Computed values

Within r2SCAN, Rb₂FBr (space group P4/mbm, no. 127) (+1% [100] uniaxial strain) is found to have an average electron effective mass of 0.42 m_e.

CoNi₂Sn₆ (space group I4/mmm, no. 139) was studied in CHGNet 0.3.0 (machine-learned potential), where its volume equals 20.1 Å³/atom.

Mg₅Zn₃SSe₇ (space group R3m, no. 160) was studied in vdW-DF-cx, where its volume equals 25.3 Å³/atom.

LuGaAl₂O₆ (space group R3, no. 146) was studied in PBE, where its static dielectric constant equals 14.4.

Within PBE, Zn₂InAl₃O₈ (space group R3̄m, no. 166) (under 8 GPa) is found to have a volume of 10.2 Å³/atom.

Within PET-OMAD-S (machine-learned potential), In₄PAs₂Sb (space group Pmm2, no. 25) (remark: without LO-TO splitting) is found to have an ω_max(Γ) of 301 cm⁻¹.

Within r2SCAN, W₃Mo₅N₈ (space group P6̄m2, no. 187) (-0.75% [0001] uniaxial strain) is found to have a ⟨ε_⊥⟩ of 0.187 %.

Within PBE, 2H-silver gallium oxide (-3.6% (0001) biaxial strain, out-of-plane dimension fixed) is found to have a lowest optical phonon frequency at Γ (imaginary shown as negative) of 29.53 cm⁻¹.

Within LDA, a freestanding sheet of indium(I) bromide is found to have an E_vac − E_VBM of 5.11 eV.

Within PBE, orthorhombic perovskite barium titanate (+1% [010] uniaxial strain) is found to have a lattice parameter a of 3.964 Å, a b of 5.866 Å, a lattice constant c of 5.878 Å, a density ρ of 5.667 g/cm^3, a mean NN distance of 2.064 Å and a min. Ba–1NN distance of 2.785 Å. In experiments on BaTiO3 (Amm2), a = 3.99, b = 5.669, c = 5.682 Å (diffraction, on the paper's own axes). In experiments on unstrained BaTiO3 (phase not stated), the density is 5.9 g/cm³ (described as isotropic).

Gd2OSe2 (space group Pnma) was studied in PBEsol, where its formation energy per atom equals -2.53 eV/atom.

HfVAlC (space group P3̄m1, no. 164) (ordered P3̄m1 structure with 25% unlike-atom pairs) was studied in optB88-vdW (remark: doubtful: it includes the strain energy of another functional's geometry), where its energy difference ΔE with respect to the P3̄m1 arrangement having 0% dissimilar-atom pairs equals 9.025 meV per atom.